DFT results

* HfGeO4 (Pc): PBE G<sub>H</sub> 88.92 GPa, E<sub>Hill</sub> 232.2 GPa, highest Γ-point phonon frequency of the simulation cell 753.7 cm-1, Poisson's ratio (Hill) 0.306, isotropic aggregate V<sub>P</sub> 6.247 km s⁻¹, polycrystalline shear wave velocity 3.303 km s⁻¹
* GaAlO<sub>3</sub> (R3c, no. 161): LDA calculated bandgap energy 3.8 eV [experiment: GaAlO3 (alloy, R-3c): band gap 6.45 eV (film, XPS energy-loss onset)]